DFT results

YScAl2N4 (Cm) / r2SCAN / volume 11.0 Å³/atom
Al2InGaP2As2 (R3m), SL with (m, n) = (1, 1) / GFN1-xTB (tight binding) / volume 22.9 Å³/atom
Ni4SiGe3 (Pm) / MACE-MPA-0 (machine-learned potential) / volume 13.3 Å³/atom
CsCuS2 (Cmcm) / r2SCAN / volume 35.3 Å³/atom
Rb2Li2SeS (P2_1/m), SL with (m, n) = (2, 2) / PBEsol / volume 24.4 Å³/atom
MnP-type PdGe / PBE / volume 16.6 Å³/atom; vs measured: volume = 15.75 Å³/atom (diffraction)
CoPdPtNi2 (Pc), SL with (m, n) = (2, 2) / PET-OMat-S (machine-learned potential) / volume 12.9 Å³/atom
Ca3La3Pb2 (R-3m), SL with (m, n) = (2, 2) / PBEsol / volume 31.1 Å³/atom